Computed values

* Pb4CdS3Se2 (space group I4/mmm), +2.4% uniaxial strain along [001]: r2SCAN theoretical smallest direct gap 0.955 eV
* TiNb₅B₃ (space group #146): PET-OMat-S (machine-learned potential) (remark: without LO-TO splitting) highest zone-center phonon 618 cm⁻¹
* cooperite (PtS), -1.5% (001) biaxial strain: r2SCAN lowest optical phonon at the zone centre (negative if imaginary) 108.3 cm⁻¹
* cubic CsPbBr₃ (space group #221), -3% axial strain in the [001] direction: r2SCAN hole mass (harmonic mean over directions) 0.161 m_e, energy relative to the unstrained cell 6.541 meV/atom, uniaxial stress, positive in tension -1.710 GPa; vs measured: unstrained CsPbBr3 (Pnma): hole mass 0.26 m_e (angle-resolved photoelectron spectroscopy)
* CBr₂Se₄ (space group #33), under 1.5 GPa: rVV10 theoretical band gap 0.90 eV
* MgZn₂Cl₆ (space group #12): rVV10 volume 21.9 Å³ per atom
* NbPt₂ (space group #71): RPA@r2SCAN formation energy -0.75 eV per atom
* C₂H₈CdN₂O₄Te₂ (space group #14), under 8 GPa: N12 hole mass (harmonic mean over directions) 1.529 m_e
* Cd4Sb2S (space group I4/mmm): HSE06 formation energy 0.03 eV per atom
* BPH₅Br (space group #36): MS0 onset of strong absorption (10 per μm) 5.833 eV, reflectance at 589 nm 6.920 %, refractive index at 589 nm 1.714, extinction coefficient at 589 nm 0.000, refractive index at 193 nm 2.168, extinction coefficient at 193 nm 0.417
* Al₇P₂As₂Sb₃ (space group #160): PBEsol hole mass (harmonic mean over directions) 0.272 m_e
* TaSe₅ (space group #63), -0.5% (100) biaxial strain: r2SCAN+D3(BJ) longest distance from Ta to its first shell of neighbours 2.673 Å, strain normal to the (100) plane 0.196 %
* InB2N3 (space group P63/m), at 2 GPa: r2SCAN electron effective mass 0.29 electron masses
* Mg₄CdHgTe₆ (space group #1): B3LYP theoretical band gap 2.45 eV
* CuSnCl3 (space group Pm): WC theoretical smallest direct gap 1.980 eV
* TiMoReSe₆ (space group #156): r2SCAN+rVV10 density of states within about 0.2 eV of the Fermi level 0.371 states/eV per atom, largest spin moment on one atom 0.650 μB
* CoPt₄Ni₂Cu (space group #99): PBEsol formation energy -0.10 eV per atom
* Sr₂Zn₂As₃ (space group #12), under biaxial strain of -3.6% in the (001) plane, other dimensions fixed: PET-OMAD-S (machine-learned potential) energy relative to the unstrained cell 25.79 meV/atom, mean in-plane stress, positive in tension -5.375 GPa
* BaIrRhO₆ (space group #149), under 8 GPa: LAK (remark: doubtful: the average over energy may be far from the value at the Fermi level itself, and can even change the other way) density of states within about 0.2 eV of the Fermi level 0.363 states/eV per atom
* SrPtF₆ (space group #225), +4.5% (001) biaxial strain: LDA volume 20.9 Å³ per atom
* Ga₅Al₃Se₇S (space group #156): HSE06+D3 (remark: doubtful) electron effective mass 0.27 electron masses
* Ru₅Co₂ (space group #12), magnetic ordering: 120° spiral: LDA density of states within about 0.4 eV of the Fermi level 1.359 states/eV per atom, largest spin moment on one atom 0.469 μB, energy relative to the parallel start 74.96 meV per Co atom
* Ba₄CuAuAs₂ (space group #123): PBEsol (remark: doubtful: the gap is so narrow that the bands may be inverted) hole mass (harmonic mean over directions) 0.165 m_e
* CoNiAg₆ (space group #65): PBEsol volume 15.3 Å³ per atom
* Ru₂CuAl₂Ga (space group #139): r2SCAN-L density of states within about 0.4 eV of the Fermi level 0.414 states/eV per atom
* Nb₆Pt₇ (space group #166): r2SCAN+rVV10 density of states within about 0.4 eV of the Fermi level 0.811 states/eV per atom
* OsSnPb (space group Ima2): PBEsol+SOC density of states within about 0.2 eV of the Fermi level 0.792 states/eV per atom
* KGa₆ (space group #221): r2SCAN+D3(BJ) (remark: doubtful) density of states within about 0.2 eV of the Fermi level 0.340 states/eV per atom
* CaF2 (space group Fm-3m), -0.5% uniaxial strain along [111]: r2SCAN hole mass (harmonic mean over directions) 1.985 m_e, energy relative to the unstrained cell 0.099 meV/atom, uniaxial stress, positive in tension -0.473 GPa
* Pb3Zn5S6Te2 (space group P3m1), on the lattice of Cd3Zn5S6Te2: r2SCAN+rVV10+SOC electron effective mass 0.66 electron masses
* TiVO₄ (space group #109), +1% axial strain in the [100] direction: r2SCAN lattice constant c 5.842 Å, density 4.410 g/cm³, mean distance to the nearest neighbour 1.856 Å, shortest distance from V to its first shell of neighbours 1.831 Å, longest distance from V to its first shell of neighbours 2.029 Å
* ZrNi2In5 (space group I4/mmm), +1.5% biaxial strain in the (001) plane: r2SCAN strain normal to the (001) plane -1.398 %